With PET-MAD-S 1.6 (machine-learned potential), we obtain for CaPb2Te3 (P-3m1) (remark: without LO-TO splitting) a maximum zone-center phonon frequency (no LO-TO splitting) of 181 1/cm.
With hybrid DFT (HSE06), we obtain for the (111) surface of Cu₃Sn (Pm-3m) (t_film = 4.4 Å) a WF of 4.4 eV.
With SevenNet-l3i5 (machine-learned potential), we obtain for NiAu₂CuSn₂ (Immm) an atomic volume of 18 A^3/atom.
With PBEsol+DMFT, we obtain for the (001) surface of VIr₂ (I4₁/amd) (t_film = 11.5 Å) a largest screened d-shell local moment in the paramagnetic phase of 0.458 μB, a largest instantaneous d-shell magnetic moment of 1.921 μB and a quasi-particle mass in units of the bare band mass of 1.244.
With DFT (r2SCAN), we obtain for Rb substituting for Ba (12-fold site) in Ba8Sr6Ir (R-3) (1 in 16) a length of lattice vector a of 11.82 angstrom, a length of lattice vector c of 21.92 angstrom, an average distance from the dopant site to its 12 nearest neighbors of 4.528 angstrom and a per-atom volume change ΔV/V0 of 0.789 %.
With hybrid DFT (HSE06), we obtain for K2AuCoO4 (Amm2) a net magnetization of 0.2 μ_B/atom.
With DFT (LDA), we obtain for InSb₂Se₃ (P-3m1) a calculated highest occupied to lowest unoccupied eigenvalue gap of 0.000 eV.
With r2SCAN+D3(BJ)-ATM, we obtain for a neutral Zn vacancy (next to 2 V and 10 Zn) in VZn7 (Fm-3m) (32-atom cell) a DOS within ~0.4 eV of EF of 0.387 states/eV per atom, a spin polarization ratio near the Fermi energy of -13.38 %, a total spin moment ms of the cell of 2.291 μB and a largest local magnetic moment (spin contribution) of 1.387 μB.
Calculations on the (010) surface of Pb5CdSe6 (C2/m) (19.1 Å film) with hybrid DFT (HSE06) yield an ionisation energy of 4.9 eV.
With hybrid DFT (HSE06), we obtain for the (010) surface of Ti₂VSi₂Ge (Cmmm) (t_film = 12.8 Å) (remark: doubtful: it includes the strain energy of another functional's geometry) a surface formation energy of 1.1 J m-2.
With DFT (r2SCAN), we obtain for a neutral Hg vacancy (site 1 of 3) in CdHg3Zn4S8 (P3m1) (48-atom cell) (remark: doubtful) a total spin moment ms of the cell of 0.206 μB and a largest local magnetic moment (spin contribution) of 0.034 μB.
With DFT (r2SCAN), we obtain for Ba₃GeO (I4/mcm) a calculated bandgap energy of 0.2 eV. In experiments on Ba3GeO (Pnma), the optical gap is 0.58 eV (at an unstated temperature, by diffuse reflectance, on a polycrystal).
Calculations on BaTiAs₂O₈ (P-3) with DFT (LDA) yield a heat of formation of -2.3 eV/atom.
With DFT (r2SCAN), we obtain for an As_N center (site 6 of 7) in In₄Ga₃N₇ (Cm) (site fraction 1/21) a length of lattice vector a of 5.907 angstrom, a lattice constant b of 3.411 angstrom, a length of lattice vector c of 19.84 angstrom, an average distance from the dopant site to its 4 nearest neighbors of 2.472 angstrom and a per-atom volume change ΔV/V0 of 3.216 %.
With DFT (PBEsol), we obtain for the (10-10) surface of Sr₂PtIn₆ (P-3m1) (t_film = 17.1 Å) a WF of 3.1 eV.
Calculations on a Si_Ti center (12-fold site) in Ti₅Se₄ (I4/m) (site fraction 1/15) with DFT (PBEsol) yield an energy of substitution of 1.0 eV.
Calculations on ordered Hf₀.₅Zr₀.₅GeAs (P4mm) with r2SCAN+rVV10+SOC yield a DOS within ~0.4 eV of EF of 0.304 states/eV per atom.
With DFT (r2SCAN), we obtain for a neutral v_Co center (next to 4 Co and 8 Ni) in CoNi (Pmmn) (24-atom simulation cell, Ni-rich chemical potentials) a defect formation enthalpy ΔHf of 1.8 eV.
Calculations on Ni₈SnAs₂ (P-1) with vdW-DF3-opt1 yield a DOS within ~0.4 eV of EF of 0.725 states/eV per atom.
Calculations on a Cd_Fe center (site 2 of 2) in 6H-BaFeO₃ (P6₃/mmc) (site fraction 1/6) with DFT (PBEsol) yield a DOS within ~0.4 eV of EF of 0.290 states/eV per atom, a spin polarization ratio near the Fermi energy of -46.66 %, a total spin moment ms of the cell of 16.09 μB and a largest local magnetic moment (spin contribution) of 3.412 μB.
Calculations on a neutral v_Te center (site 3 of 9) in InSb₅Te₉ (P3m1) (45 atoms per supercell, pure elements as reference) with DFT (LDA) (remark: doubtful: it includes the strain energy of another functional's geometry) yield a defect formation enthalpy ΔHf of 2.0 eV.
Calculations on the (101) surface of Zr₄NiGa (P4/mcc) (t_film = 6.1 Å) with r2SCAN+rVV10 yield a surface formation energy of 2.0 J m-2.
With WC, we obtain for a neutral W vacancy (site 2 of 2) in CuInW2O8 (P2) (24-atom cell, from the pure elements) (remark: doubtful: it includes the strain energy of another functional's geometry) a defect formation enthalpy ΔHf of 13.0 eV.
Calculations on a neutral Hg vacancy in Na2HgSe2 (I4/mmm) (25-atom cell) with TM yield a calculated largest energy gap near the Fermi level of 1.318 eV and a calculated highest occupied to lowest unoccupied eigenvalue gap of 0.000 eV.
Calculations on Mo₄Pd₃Pt₅ (C2) with SevenNet-0 (machine-learned potential) yield a heat of formation of -0.3 eV/atom.
With SevenNet-0 (machine-learned potential), we obtain for Cr3Co (Pm-3n) an atomic volume of 11 A^3/atom.
With DFT (PBEsol), we obtain for an In_Mg center (3-fold site) in Ca₃Mg₇Zn₄ (C2/m) (site fraction 1/21) a DOS within ~0.4 eV of EF of 0.549 states/eV per atom.
Calculations on a neutral v_O center (site 7 of 8) in ordered AlTa₀.₅Nb₀.₅O₄ (Cm) (36 atoms per supercell, pure elements as reference) with MACE-MPA-0 (machine-learned potential) yield a defect formation enthalpy ΔHf of 5.7 eV.
With MACE-MPA-0 (machine-learned potential), we obtain for a Si_C center in U₂RhC₂ (I4/mmm) (site fraction 1/10) an energy of substitution of 1.7 eV.
Calculations on TaWSe₄ (Pmma) with rVV10 yield an incompressibility of 49 GPa.
Calculations on Ca₄Zn₂N₂BiSb (I4/mmm) with hybrid DFT (HSE06) yield a calculated bandgap energy of 0.0 eV.
Calculations on the (010) surface of ZnTe (Pmmn) (t_film = 13.2 Å) with DFT (r2SCAN) yield an EA of 3.3 eV. When ZnTe (F-43m) is measured, the electron affinity is 3.5 eV (300 K).